CaMgS2 (Cmcm)
functional: LDA
remark: doubtful
mean electron mass: 1.03 m_e

Nb2W5 (R-3m), +1% biaxial strain in the (0001) plane
functional: r2SCAN
strain normal to the (0001) plane: -0.928 %

WMnCrAl (F-43m)
functional: PBEsol
lowest optical phonon at the zone centre (negative if imaginary): 197.1 cm⁻¹

yttrium orthotantalate (I-4m2), using the ScTaO4 cell parameters
functional: DD-r²SCANH
calculated smallest direct gap: 5.698 eV
experiment: unstrained YTaO4 (C2/c): band gap = 5.0 eV (transmittance)